Q: What does DFT (PBEsol) give for trigonal TiZrVS₆ [P3m1] (on the lattice of HfZrVS6)?
A: The largest spin moment on one atom is 1.418 μB.

Task: estimate the WC result for hexagonal MnNiGe [P6₃/mmc] (spins up-up-down-down).
Answer: largest spin moment on one atom 2.893 μB and energy relative to the parallel start 6.866 meV per Mn atom

Task: estimate the rVV10 result for triclinic C₁₂H₁₄MnN₄O₁₄ [P-1].
Answer: largest spin moment on one atom 3.612 μB

Task: estimate the TM result for Y2MnZrS6 [R3] (+1.6% biaxial strain in the (10-10) plane).
Answer: largest spin moment on one atom 4.350 μB

Task: estimate the WC result for monoclinic Na₃Mn₂BiO₆ [C2].
Answer: largest spin moment on one atom 3.465 μB

Task: estimate the DFT (r2SCAN) result for orthorhombic HfZrMoTiO₈ [P222] (+0.8% uniaxial strain along [010]).
Answer: largest spin moment on one atom 1.193 μB, energy relative to the unstrained cell 0.595 meV/atom and uniaxial stress, positive in tension 2.196 GPa

Task: estimate the hybrid DFT (HSE06) result for tetragonal ZnMoF₆ [P4/mmm] (P4/mmm order with 67% unlike pairs).
Answer: largest spin moment on one atom 1.733 μB

Q: What does DFT (PBEsol) give for rhombohedral LaCrSe₃ [R-3]?
A: The largest spin moment on one atom is 2.797 μB.

Q: What does DFT (r2SCAN) give for tetragonal BaCaMnO₄ [I4mm] (+1.5% uniaxial strain along [001], other dimensions held)?
A: The largest spin moment on one atom is 2.567 μB.

Q: What does DFT (r2SCAN) give for BiFeO3 [P4mm] (+2.4% uniaxial strain along [110])?
A: The largest spin moment on one atom is 3.939 μB.
Measurements on BiFeO3 (R3c) find an ordered moment of 3.9 μB (for Fe, give or take 0.2, including the spin that spreads onto neighbouring oxygen, at 5 K, by inelastic neutron scattering, on a single crystal).

Task: estimate the vdW-DF2 result for CaTiCl5 [C2/c].
Answer: largest spin moment on one atom 0.913 μB

Q: What does DFT (PBEsol) give for triclinic AuFeIBr₃ [P1]?
A: The largest spin moment on one atom is 3.515 μB.

Q: What does HSE12s give for cubic BaSrCaRuO₆ [F-43m] (remark: not the ground state)?
A: The largest spin moment on one atom is 1.685 μB.

Q: What does HSE06+D3(BJ) give for cubic TiTe₂ [Pa-3]?
A: The largest spin moment on one atom is 1.457 μB.

Task: estimate the hybrid DFT (HSE06) result for monoclinic U₂N₃I₃ [Pm].
Answer: largest spin moment on one atom 0.544 μB

Task: estimate the hybrid DFT (HSE06) result for tetragonal Ba₂FeTaO₆ [P4/mmm] (remark: not the ground state).
Answer: largest spin moment on one atom 4.238 μB

Task: estimate the hybrid DFT (HSE06) result for orthorhombic ordered CrSeCl₀.₅I₀.₅ [Pmm2] (+2% biaxial strain in the (001) plane).
Answer: largest spin moment on one atom 3.165 μB

Task: estimate the HSE12s result for monoclinic BaLaFeTaO₆ [Cm].
Answer: largest spin moment on one atom 3.716 μB

Task: estimate the DFT (r2SCAN) result for monoclinic Ba₂ULi₂S₅ [C2/m].
Answer: largest spin moment on one atom 1.908 μB

Q: What does N12 give for rhombohedral NiGeO₃ [R-3] (R-3 order with 25% unlike pairs)?
A: The largest spin moment on one atom is 1.518 μB.

Q: What does HISS give for tetragonal Sr₃Ru₂O₇ (+1% biaxial strain in the (110) plane)?
A: The largest spin moment on one atom is 1.309 μB.

Q: What does optB88-vdW give for tetragonal Cs₄CrTe₄ [I-42m]?
A: The largest spin moment on one atom is 2.180 μB.

Q: What does DFT (LDA) give for rhombohedral CoNbO₃ [R-3] (remark: not the ground state)?
A: The largest spin moment on one atom is 1.954 μB.

Task: estimate the rSCAN result for orthorhombic IrAl₂BiO₈ [Cmmm] (on the lattice of IrIn2BiO8).
Answer: largest spin moment on one atom 1.091 μB

Q: What does hybrid DFT (HSE06) give for monoclinic Li₂GaMnSe₄ [P2/m] (spins ferromagnetic)?
A: The largest spin moment on one atom is 4.116 μB.

Q: What does AM05+U give for SrVO3 [P21/m]?
A: The largest spin moment on one atom is 1.035 μB.

Q: What does hybrid DFT (HSE06) give for orthorhombic Ag₂CuF₄ [Cmce]?
A: The largest spin moment on one atom is 0.768 μB.

Task: estimate the DFT (r2SCAN) result for monoclinic Sr₂RuFeO₆ [C2/m] (+1% uniaxial strain along [100], other dimensions held) (remark: doubtful: two programs disagree under PBEsol).
Answer: largest spin moment on one atom 3.998 μB and energy relative to the unstrained cell 1.088 meV/atom

Task: estimate the DFT (r2SCAN) result for rhombohedral SrCoF₆ [R-3m].
Answer: largest spin moment on one atom 3.471 μB

Q: What does DFT (LDA) give for hexagonal Y₂TiAu₆ [P6/mmm]?
A: The largest spin moment on one atom is 0.001 μB.

Q: What does N12 give for MnGe4Te5 [I4] (remark: not the ground state)?
A: The largest spin moment on one atom is 3.992 μB.

Q: What does HSE06+SOC give for Li3NpO4 [Fmmm]?
A: The largest spin moment on one atom is 1.807 μB and the largest orbital moment on one atom, in size is 2.579 μB.